DFT results

Sr2NCl in Fd-3m was studied in SevenNet-l3i5+D3(BJ) (machine-learned potential), where its average volume per atom equals 23 A^3/atom. Experimentally, Sr2NCl (R-3m) has a volume of 22.81 Å³/atom (diffraction). HfZr2Mn3 in P-3m1, No. 164 (no spin) was studied in DFT (r2SCAN), where its average volume per atom equals 16 A^3/atom. Within DFT (r2SCAN), BAl2N2As in P3m1, No. 156 is found to have an average volume per atom of 12 A^3/atom. Within r2SCAN+rVV10, AlSbSe in Cm, No. 8 is found to have an average volume per atom of 30 A^3/atom. Within vdW-DF3-opt1, NiAs-type ScTe in P63/mmc is found to have an average volume per atom of 25 A^3/atom. ordered CdS0.2Te0.8 in R-3m, No. 166 was studied in DFT (r2SCAN), where its average volume per atom equals 27 A^3/atom. WGeO4 in P4/mmm, No. 123 (at 3 GPa) was studied in DFT (PBEsol), where its average volume per atom equals 9 A^3/atom. ordered Si0.5Ge0.5O2 in Cmmm, No. 65 was studied in DFT (LDA), where its average volume per atom equals 8 A^3/atom. Within DFT (PBEsol), chalcopyrite ZnGeAs2 in I-42d is found to have an average volume per atom of 22 A^3/atom. When it is measured, the volume is 22.40 Å³/atom (diffraction). Na2LiSbTe4 in I-4 was studied in DFT (PBEsol), where its average volume per atom equals 33 A^3/atom. Within DFT (PBEsol), NbIr in P4/mmm, No. 123 (+2% uniaxial strain along [001]) is found to have an average volume per atom of 16 A^3/atom. Measurements on unstrained NbIr (P4/mmm) find a volume of 15.67 Å³/atom (diffraction). Within DFT (PBEsol), Sr2ZrAu3Sb4 in P-4m2, No. 115 is found to have an average volume per atom of 25 A^3/atom.